We ran revPBE+D3 on BaPd(IO3)4 (P1, No. 1) and found that its enthalpy of formation is -0.6 eV per atom.
When beta-Ag2MoO4 is calculated with hybrid DFT (HSE06), the enthalpy of formation is -1.2 eV per atom. Measurements on it find a formation enthalpy of -200.4 kcal/mol.
When rhombohedral SbI3 (R-3, No. 148) is calculated with HSE06, corrected for spin-orbit coupling, the enthalpy of formation is -0.4 eV per atom. In the lab, it shows a formation enthalpy of -0.26 eV per atom (at 298 K).
We ran vdW-DF2 on Tl2Ba2CaCu2O8 (I4/mmm, No. 139) and found that its enthalpy of formation is -1.8 eV per atom.